First-principles data

| Compound | Symmetry | Case | measured | Method | Remark | Result |
|---|---|---|---|---|---|---|
| zircon-type BNbO4 | - | - | a = 6.214, c = 5.476 Å (diffraction), density = 5.27 g/cm³ (zircon type, X-ray density) | PBEsol | - | lattice parameter along the a axis 6.220 Å; lattice constant c 5.477 Å; crystal density 5.257 g cm⁻³; nearest-neighbor distance averaged over all atoms 1.565 Å; avg. NN distance (O) 1.470 Å |
| CrNbC2 | P-6m2 | (11-20) surface, 8.7 Å film | - | PBE | doubtful | nearest-neighbor distance averaged over all atoms 2.011 Å; z_max − z_min of the slab's atomic positions 7.363 Å; minimum nearest-neighbour distance 1.871 Å |
| LaAgTa2O7 | #119 | - | - | LDA | - | calculated largest energy gap near the Fermi level 1.132 eV; calculated HOMO-LUMO energy gap ΔEHL 1.132 eV |
| (1 0 0)-oriented TiGeO4 surface | #31 | 8.7 Å film | - | HSEsol | - | calculated band gap 3.85 eV |
| reidite (zirconium orthosilicate) | - | (0 0 1) surface plane, 10.5 Å film | - | PBE | - | electron affinity (EA) 3.30 eV |
| PdAuCu2Sn2 | #107 | - | - | PET-OMAD-S (machine-learned potential) | without LO-TO splitting | highest optical phonon frequency at Γ 196 cm-1 |
| (0 0 1)-oriented CrB-type nickel monoboride surface | - | 6.0 Å film | - | PBEsol | - | D(E) averaged from about 0.2 eV below to about 0.2 eV above EF 0.362 states/eV per atom |
| (0 1 0)-oriented Hf2Ta3C5 surface | #71 | 9.0 Å film | - | r2SCAN | - | workfunction 3.51 eV |
| MgCdZn2O4 | #10 | - | - | PBE | doubtful | directional harmonic mean hole mass ⟨1/mh*⟩⁻¹ 0.702 m_0 |
| Ca2SnO4 | Pbam | (100) surface, 8.6 Å film | - | PBEsol | - | E_surf 1.62 J/m² |
| InAlN2 | Cm | (010) surface, 8.3 Å film | - | BLYP+D3 | - | ionisation energy 4.93 eV |
| InGa2Al2As4P | #8 | - | - | MACE-MPA-0 (machine-learned potential) | - | longitudinal wave velocity of the polycrystalline aggregate 5.070 km/s; speed of sound (shear waves, polycrystal) 2.707 km/s; Debye temperature ΘD from the average sound velocity 312.1 K |
| Ti2SiGe | P-6m2 | (11-20) surface, 3.5 Å film | - | LDA | - | workfunction 4.42 eV |
| MgZn2S2Se | P3m1 | - | - | PBE0@PBE | - | calculated band gap 3.64 eV |
| Al2PSb | R3m | - | - | PBE | - | crystal density 3.402 g cm⁻³; nearest-neighbor distance averaged over all atoms 2.468 Å; mean separation ⟨d⟩ between phosphorus and its 4 closest neighbors 2.462 Å |
| MoN | P63/mmc | W substituting for Mo (site 1 of 2), 25% W | - | PBEsol | - | D(E) averaged from about 0.4 eV below to about 0.4 eV above EF 0.382 states/eV per atom |